Computed values

compound; space group; system; method; remark; result; experimental value
TiNb3Al2C2; P-3m1; +2% biaxial strain in the (0001) plane; PET-OMAD-S (machine-learned potential); -; "energy difference ΔE with respect to the unstrained lattice 9.897 meV atom⁻¹; mean in-plane stress σ_∥ (positive = tensile) 5.384 GPa"; -
Ga3AlN2AsP; Cm, monoclinic; -; vdW-DF-cx; -; computed bandgap energy 0.0 eV; -
BiGaAl2Sb4; P-4m2; -; PET-OMat-S (machine-learned potential); doubtful: the cell is unstable against strain in DFT; "C11 63.11 GPa; C12 20.17 GPa; C13 33.55 GPa; C33 66.59 GPa; C44 -223.6 GPa"; -
CaCu5-type LaNi5; -; -1.6% biaxial strain in the (0001) plane; WC; -; "electronic DOS in a window of about ±0.2 eV centered on the Fermi energy 1.042 states/eV per atom; spin polarization near the Fermi level -18.58 %; max. atomic spin moment m_s 0.275 μB"; -
HfSnO4; R-3m, rhombohedral; -; r2SCAN; -; conduction-band effective mass 0.38 m_0; -
2H-Si0.5Ge0.5; -; -; Tersoff (force field); -; V/N 21 Å³ per atom; -
ScInAl2O6; R3, rhombohedral; -; PBEsol; -; "isotropic shear modulus μ (Hill approximation) 98.04 GPa; modulus of elasticity (Hill average) 253.7 GPa; C11 363.9 GPa; C12 164.2 GPa; C13 124.0 GPa"; -
W3MoSe12; P4/mmm; -; PET-MAD-S 1.6 (machine-learned potential); -; incompressibility 78 GPa; -
MgGeN2; R-3m, rhombohedral; +2% biaxial strain in the (0001) plane; r2SCAN; -; computed minimum direct energy gap 3.011 eV; MgGeN2 (Pna21): band gap = 4.28 eV (film, optical transmittance)
BaCaHf2O6; P4/mmm; -; BLYP; -; V/N 15 Å³ per atom; -
ordered Sn0.25Si0.75O2; Cmmm, orthorhombic; -; HSE06@PBE; -; computed bandgap energy 5.0 eV; -
PbZnSSe; P3m1; -; HSEsol; -; computed minimum direct energy gap 2.012 eV; -
TiMoMn2; Fm-3m, cubic; -; PET-OMat-S (machine-learned potential); -; "isotropic shear modulus μ (Hill approximation) 100.3 GPa; modulus of elasticity (Hill average) 260.9 GPa; C11 406.5 GPa; C12 123.8 GPa; C44 79.48 GPa; ν (Hill average) 0.301"; -
GaAlNP; R3m, rhombohedral; -; PET-OMAD-S (machine-learned potential); -; lowest zone-center optical phonon frequency (negative if imaginary) 116.2 cm⁻¹; -
ordered In0.5GaAl0.5O3; Cm, monoclinic; -; PBE; -; "lattice parameter a 12.72 Å; lattice parameter b 3.136 Å; lattice parameter c 5.954 Å; crystallographic density D_x 5.407 g/cm³; average nearest-neighbor distance ⟨d_NN⟩ 1.873 Å; β (conventional cell) 102.8 degrees"; -
CdI2-type HfS2; -; -; PBE+D3(BJ); -; "crystallographic density D_x 6.211 g/cm³; average nearest-neighbor distance ⟨d_NN⟩ 2.542 Å; lattice parameter a 3.607 Å; lattice parameter c 5.758 Å; ⟨d⟩ from the S site to its 3 NNs 2.542 Å"; density = 6.03 g/cm³, a = 3.63 Å (1T)